SOGGA predicts that ScZrRuPt (F$\bar{4}$3m, #216) (+1% equibiaxial strain in (001)) has an average volume per atom of 16.9 Å³/atom. SevenNet-l3i5 (machine-learned potential) gives Mg$_2$La (Fd$\bar{3}$m, #227) an average volume per atom of 28.1 Å³/atom. Experimentally, it has a volume of 28.14 Å³/atom (diffraction). HSE gives InGa$_4$As$_2$Sb$_3$ (Imm2, #44) (+1% equibiaxial strain in (001)) a calculated minimum vertical band gap of 0.395 eV, an elastic strain energy of 1.614 meV per atom and an average in-plane stress (tensile positive) of 0.925 GPa. r²SCAN gives CaMg$_2$Au$_2$ (I4/mmm, #139) a lowest Γ-point phonon frequency excluding acoustic modes (imaginary reported as negative) of 68.74 cm^-1. r²SCAN gives wurtzite boron monoarsenide (P6$_3$mc, #186) (at a pressure of 12 GPa) an average volume per atom of 12.7 Å³/atom. Measurements on BAs (F-43m) at ambient pressure find a volume of 13.63 Å³/atom (diffraction). HSE gives SnGeSi (P3m1, #156) an average volume per atom of 25.7 Å³/atom. HSE12 predicts that NbVS$_5$ (P2$_1$/m, #11) (remark: doubtful: it includes the strain energy of another functional's geometry) has an energy relative to the composition-weighted average of V$_2$S$_5$ and Nb$_2$S$_5$ in their P21/m forms of 21.00 meV per atom. rVV10 gives Sn$_2$S$_2$SeTe (P3m1, #156) (uniaxial strain ε = +0.5% along [1$\bar{1}$00]) an average volume per atom of 26.7 Å³/atom. r²SCAN predicts that Ca$_2$Pt$_3$Si (R$\bar{3}$m, #166) has a formation energy of -1.07 eV per atom. r²SCAN gives double perovskite LiBa$_2$O$_6$I a calculated band gap E$_g$ of 3.07 eV. WC gives InAl$_2$N$_3$ (P3m1, #156) (uniaxial strain ε = +1% along [0001]) an elastic strain energy of 1.214 meV per atom and a uniaxial stress (+ tensile, − compressive) of 3.399 GPa. PBE0-1/3 gives Fr$_2$TlInCl$_6$ (Fm$\bar{3}$m, #225) a calculated band gap E$_g$ of 4.90 eV. GGA-PBEsol gives BaCd$_2$ (P6/mmm, #191) a theoretical density of 6.568 g/cc, a ⟨d$_{NN}$⟩ of 3.182 Å, a lattice parameter a of 5.166 Å, a lattice parameter c of 3.962 Å and an average distance from the Cd site to its 3 nearest neighbors of 2.982 Å. PET-OMAD-S (machine-learned potential) predicts that beta-strontium dibromide has a lowest Γ-point phonon frequency excluding acoustic modes (imaginary reported as negative) of 104.5 cm^-1, a κ$_l$,avg (300 K) of 1.333 W m⁻¹ K⁻¹ and an isotopically pure lattice thermal conductivity κ$_{pure}$ at room temperature, averaged over x, y and z of 1.335 W m⁻¹ K⁻¹. HSE gives Hf$_2$Ti$_2$CN (Cmmm, #65) a near-Fermi-level density of states (DOS, window half-width ≈ 0.2 eV) of 0.369 states/eV per atom. r²SCAN predicts that SnSi$_4$C$_5$ (I$\bar{4}$, #82) has a hole eff. mass (directional harmonic avg.) of 0.466 mₑ. r2SCAN+D3(BJ)+SOC gives InScAl$_3$N$_5$ (R3m, #160) (uniaxial ε_[0001] = +2.4%, ε$_⊥$ = 0) a calculated band gap E$_g$ of 1.76 eV. WC predicts that double perovskite Sr2AlTaO6 (Fm-3m) has an average volume per atom of 11.8 Å³/atom. TPSS gives TaMoSi (Ima2, #46) (remark: doubtful: it includes the strain energy of another functional's geometry) a formation energy of -0.49 eV per atom. r2SCAN+D3(BJ) predicts that Si$_3$GeN$_4$ (Pm, #6) has a calculated band gap E$_g$ of 1.84 eV. HSE predicts that tetragonal lead(II) titanate has a calculated band gap E$_g$ of 2.98 eV. SCAN0 predicts that AgAlGeSe2S2 (C2) has an average volume per atom of 23.4 Å³/atom. PET-OMat-S+D3(BJ) (machine-learned potential) gives CsGaSe$_2$ (C2/c, #15) a bulk modulus B of 15 GPa. PET-MAD-S 1.6 (machine-learned potential) gives MgRh6Si4 (P-6m2) a polycrystalline shear modulus in the Voigt-Reuss-Hill approximation of 67.12 GPa, an E$_{Hill}$ of 180.4 GPa, a single-crystal elastic constant C11 of 285.8 GPa, a single-crystal elastic constant C12 of 140.9 GPa, a single-crystal elastic constant C13 of 164.4 GPa and a single-crystal elastic constant C33 of 227.7 GPa.